DFT results

| Compound | Space group | System | experiment | Theory | Remark | Maximum zone-center phonon frequency (no LO-TO splitting) [cm-1] |
|---|---|---|---|---|---|---|
| perovskite lanthanum lutetium oxide | - | (001) in-plane biaxial strain of +2% | - | DFT-r2SCAN | without LO-TO splitting | 614 |
| rutile tin dioxide | #136 | (100) in-plane biaxial strain of +0.75% | unstrained SnO2 (rutile, P42/mnm): highest zone-centre phonon 776 cm⁻¹ (single crystal, B2g, Raman) | rigid-ion Morse (force field) | without LO-TO splitting | 850 |
| In₇Sn₂ | #162 | (112̄0) in-plane biaxial strain of +1.6% | - | DFT-r2SCAN | without LO-TO splitting | 91 |
| Hg₂Zn₂TeS₃ | #8 | - | - | SevenNet-0 (machine-learned potential) | without LO-TO splitting | 255 |
| ZrMoTe4 | Pmmn | - | - | r2SCAN+rVV10 | without LO-TO splitting | 243 |
| YZn3Sb3 | P63/mmc | - | - | DFT-PBEsol | without LO-TO splitting | 232 |
| InSeI | C2/m | - | - | r2SCAN+D3(BJ) | without LO-TO splitting | 224 |
| TaNiCuAl | #216 | - | - | DFT (LDA) | without LO-TO splitting | 294 |
| SrLi2Al3 | P6/mmm | - | - | DFT-HSE06 | without LO-TO splitting | 430 |
| MgHgTe₂ | #160 | - | - | DFT-r2SCAN | without LO-TO splitting | 244 |
| Zn₂SCl₂ | #164 | - | - | PET-OMat-S+D3(BJ) (machine-learned potential) | without LO-TO splitting | 275 |
| Rh2O3(II)-type gallium oxide | - | (010) in-plane biaxial strain of -0.5% | unstrained Ga2O3 (beta, monoclinic, C2/m): highest zone-centre phonon 767.3 cm⁻¹ (293 K, polarized micro-Raman) | MACE-MPA-0 (machine-learned potential) | without LO-TO splitting | 689 |
| In₂SeCl₄ | #139 | - | - | DFT-HSE06 | without LO-TO splitting | 266 |
| HgSn₄SeTe₄ | #107 | - | - | DFT-r2SCAN | doubtful: the cells may differ in a second way, such as a distortion that only some of them made, so their differences needn't come from the stated change; without LO-TO splitting | 140 |
| CdGaBiSe | R3m | - | - | PET-OMat-S (machine-learned potential) | without LO-TO splitting | 204 |
| IrPtSn₄ | #123 | (001) in-plane biaxial strain of -0.8% | - | SG4 | without LO-TO splitting | 188 |
| AlBNP | #26 | (100) in-plane biaxial strain of +3% | - | DFT-PBEsol | without LO-TO splitting | 835 |
| InGa₄Sb₅ | #160 | P = 6 GPa | - | PET-OMAD-S (machine-learned potential) | without LO-TO splitting | 242 |
| Ba₂LaTaO₆ | #148 | +1.6% [11̄00] uniaxial strain | - | MACE-MPA-0 (machine-learned potential) | without LO-TO splitting | 733 |
| In₂Ga₂PSb₃ | #156 | +0.8% [0001] uniaxial strain | - | DFT-PBEsol | without LO-TO splitting | 301 |
| HfTaF₆ | #225 | at the lattice parameters of HfVF₆ | - | DFT-r2SCAN | doubtful: a missing or small moment may come from starting with too little spin, or none; without LO-TO splitting | 584 |
| AgBS₂ | #9 | P = 4 GPa | - | DFT-r2SCAN | without LO-TO splitting | 951 |
| Nb3W3AlSn | R3 | - | - | DFT-PBEsol | without LO-TO splitting | 306 |
| rutile-type magnesium hydride | - | P = 1.5 GPa | - | DFT-PBEsol | without LO-TO splitting | 1527 |
| Zr₂HgI₂Br₂ | #12 | - | - | DFT-r2SCAN | without LO-TO splitting | 249 |
| K2Na2SnO4 | C2/m | on the lattice of K2Na2PbO4 | - | SevenNet-l3i5+D3(BJ) (machine-learned potential) | without LO-TO splitting | 480 |
| ScAgSe₂ | #164 | P = 2 GPa | - | DFT-PBEsol | without LO-TO splitting | 268 |
| AuSn | Pnma | - | - | HISS | without LO-TO splitting | 142 |
| KIBr₂ | #166 | - | - | PBEsol+D4 | without LO-TO splitting | 171 |
| Mg₂SSe | #122 | - | - | DFT-r2SCAN | without LO-TO splitting | 335 |
| AgNCO | #63 | - | - | rVV10 | without LO-TO splitting | 2092 |
| HfVSi₂O₇ | #5 | P = 4.5 GPa | - | DFT-HSE06 | without LO-TO splitting | 1216 |